Tm3Pd4Ge4 [Immm]
functional: r2SCAN meta-GGA
volume per atom: 18.1 Å3/atom
lab value: volume 18.25 Å³/atom (diffraction)

Li2BaSnTe4 [I-42m]
functional: r2SCAN meta-GGA
ion-clamped dielectric constant (r²SCAN): 6.95